{"compound": "MnGaAl3", "space_group": "No. 74", "method": "r²SCAN", "formation energy [eV per atom]": -0.08}
{"compound": "HgZn3Se4", "space_group": "No. 31", "method": "r2SCAN+rVV10", "formation energy [eV per atom]": -0.67}
{"compound": "SrMgZnF6", "space_group": "No. 163", "method": "r²SCAN", "formation energy [eV per atom]": -3.54}
{"compound": "CaSnN2", "space_group": "R-3m", "method": "r²SCAN", "formation energy [eV per atom]": -0.60}
{"compound": "LaWO4Cl", "space_group": "No. 62", "method": "r²SCAN", "formation energy [eV per atom]": -2.88}
{"compound": "InZr2(PO4)3", "space_group": "No. 167", "method": "r²SCAN", "formation energy [eV per atom]": -2.81}
{"compound": "orthorhombic calcium bromide", "method": "r2SCAN+rVV10", "formation energy [eV per atom]": -2.29, "measured": "formation enthalpy -162.2 kcal/mol (298 K)"}
{"compound": "RhS2Br12", "space_group": "R-3m", "method": "r2SCAN+rVV10", "formation energy [eV per atom]": -0.11}
{"compound": "ScAlO3 (scandium aluminate)", "space_group": "No. 11", "method": "r²SCAN", "formation energy [eV per atom]": -3.55}
{"compound": "Ba2Sr2P2O", "space_group": "No. 139", "method": "r2SCAN+rVV10", "formation energy [eV per atom]": -1.83}
{"compound": "CaFeOS", "space_group": "No. 186", "method": "r²SCAN", "formation energy [eV per atom]": -1.90}
{"compound": "Bi2AsS2", "space_group": "No. 12", "method": "r2SCAN+rVV10", "formation energy [eV per atom]": -0.30}
{"compound": "BeS (beryllium sulfide)", "space_group": "No. 160", "method": "r²SCAN", "formation energy [eV per atom]": -1.22, "measured": "BeS (F-43m): formation enthalpy -233 kJ/mol (298 K, thermochemical tables)"}
{"compound": "Ni2Mo3O8", "space_group": "P63mc", "method": "r2SCAN+U", "formation energy [eV per atom]": -1.67}
{"compound": "CaH2P2O7 (calcium acid pyrophosphate)", "space_group": "No. 15", "method": "r²SCAN", "formation energy [eV per atom]": -2.33}
{"compound": "Na2Zn(SeO4)2·2H2O", "space_group": "No. 2", "method": "r²SCAN", "formation energy [eV per atom]": -1.23}
{"compound": "CuSeO4·H2O", "space_group": "No. 2", "method": "r²SCAN", "formation energy [eV per atom]": -0.83}
{"compound": "In2TeS2", "space_group": "No. 109", "method": "r2SCAN+rVV10", "formation energy [eV per atom]": -0.62}
{"compound": "Li8TaO6", "space_group": "No. 2", "method": "r²SCAN", "formation energy [eV per atom]": -2.19}
{"compound": "Ca4SbPO", "space_group": "No. 107", "method": "r²SCAN", "formation energy [eV per atom]": -1.88}
{"compound": "zirconium carbosulfide MAX phase", "method": "r²SCAN", "formation energy [eV per atom]": -1.55}
{"compound": "YbI2 (ytterbium(II) iodide)", "space_group": "No. 164", "method": "r2SCAN+rVV10", "formation energy [eV per atom]": -1.74}
{"compound": "MgTe (magnesium telluride)", "space_group": "No. 160", "method": "r2SCAN+rVV10", "formation energy [eV per atom]": -1.03, "measured": "MgTe (phase not stated): formation enthalpy -50 kcal/mol (298 K)"}
{"compound": "V3O3(PO4)", "space_group": "No. 160", "method": "r2SCAN+U", "formation energy [eV per atom]": -2.53}
{"compound": "Hf2ZrNiPd3As4", "space_group": "No. 6", "method": "r²SCAN", "formation energy [eV per atom]": -0.85}
{"compound": "Cu2(PO4)F", "space_group": "C2/c", "method": "r²SCAN", "formation energy [eV per atom]": -1.71}
{"compound": "CaAl2S4 (calcium thioaluminate)", "space_group": "No. 70", "method": "r²SCAN", "formation energy [eV per atom]": -1.64}
{"compound": "TmCrTeO6", "space_group": "P-31c", "method": "r2SCAN+U", "formation energy [eV per atom]": -2.44}
{"compound": "K3GaO3", "space_group": "No. 12", "method": "r²SCAN", "formation energy [eV per atom]": -1.78}
{"compound": "SrYGa3O7", "space_group": "No. 35", "method": "r²SCAN", "formation energy [eV per atom]": -2.67}
{"compound": "La3ZnAlS7", "space_group": "No. 173", "method": "r²SCAN", "formation energy [eV per atom]": -2.02}
{"compound": "gamma-silver iodide", "method": "r2SCAN+rVV10", "formation energy [eV per atom]": -0.25, "measured": "formation enthalpy -14.91 kcal/mol (zinc blende (γ))"}